Task: estimate the LDA result for C₆Si₅Ti (No. 146).
Answer: cell volume per atom 10.6 A^3/atom

Task: estimate the SCAN+rVV10 result for CoLaSn₅ (No. 123).
Answer: E_form -0.33 eV atom⁻¹

Q: What does r²SCAN give for Nb₂Ta₃ (No. 166) (lattice parameters set to Ta₃Mo₂ values)?
A: The DOS within ~0.2 eV of E_F is 1.201 states/eV per atom.

Task: estimate the PET-OMat-S (machine-learned potential) result for Pt2AgCu5 (P4/mmm).
Answer: stiffness matrix element C44 80.21 GPa, ν_VRH 0.357, longitudinal wave velocity of the polycrystalline aggregate 4.228 km/s, transverse sound velocity v_t of the polycrystalline aggregate 1.993 km/s and θ_D from the mean sound velocity 280.0 K

Task: estimate the HSE06 result for KMg₄Sb₃ (No. 166) (biaxial ε_∥ = +3%, (0001) plane).
Answer: lowest q = 0 optical phonon frequency ν_opt (minus sign if imaginary) 48.09 cm⁻¹

Task: estimate the GGA-PBEsol result for Al₃GaO₈Zn₂ (No. 166) (remark: without LO-TO splitting).
Answer: highest phonon wavenumber at q = 0 (without LO–TO splitting) 731 cm⁻¹

Q: What does GGA-PBEsol give for CuHfInPd (No. 216)?
A: The DOS within ~0.2 eV of E_F is 0.384 states/eV per atom, the mean carrier speed at the Fermi energy is 5.168 10⁵ m/s, the shear modulus (VRH average) is 42.76 GPa, the modulus of elasticity (Hill average) is 117.2 GPa, the stiffness matrix element C11 is 173.0 GPa and the stiffness matrix element C12 is 140.1 GPa.

Task: estimate the r²SCAN result for Ag₃InSr₂ (No. 8) (pressure: 1 GPa).
Answer: DOS within ~0.2 eV of E_F 0.567 states/eV per atom

Q: What does HSE06 give for CdHgZn2Se4 (P-42m)?
A: The density ρ is 6.056 g/cc, the mean NN distance is 2.529 Å, the lattice parameter along the a axis is 5.902 Å, the cell length c is 5.981 Å and the mean bond length between the Se site and its 4 nearest neighbours is 2.569 Å.

Q: What does OFR2 give for OsRuAs4 (P2/m)?
A: The cell volume per atom is 16.8 A^3/atom.

Task: estimate the HSE06 result for Au₂Si₂Sr (No. 139) (lattice parameters set to SrCu₂Si₂ values).
Answer: calculated energy gap 0.00 eV

Q: What does LDA give for PtS₃TeZr (No. 156)?
A: The lowest q = 0 optical phonon frequency ν_opt (minus sign if imaginary) is 39.18 cm⁻¹.

Task: estimate the AM05 result for AuCuGe₂Y₂ (No. 156).
Answer: DOS within ~0.2 eV of E_F 0.208 states/eV per atom

Q: What does PET-OMat-S (machine-learned potential) give for AuHf₄N₂Sn (No. 187)?
A: The lowest q = 0 optical phonon frequency ν_opt (minus sign if imaginary) is 46.08 cm⁻¹.

Task: estimate the HSE06 result for Zr2N2Se (P63/mmc) (at 8 GPa).
Answer: lattice parameter along the a axis 3.589 Å, cell length c 12.98 Å, density ρ 6.642 g/cc, mean NN distance 2.262 Å, shortest bond length from Se to its first coordination sphere 2.849 Å and longest Se bond length in the first coordination shell 3.155 Å
Experimentally, Zr2N2Se (P63/mmc) at ambient pressure has a = 3.64, c = 13.164 Å.

Q: What does r²SCAN give for Al₂Ti (No. 63) (remark: doubtful)?
A: The isotropically averaged Drude plasma energy is 3.738 eV and the orientation-averaged ρλ product is 13.55 10⁻¹⁶ Ω m².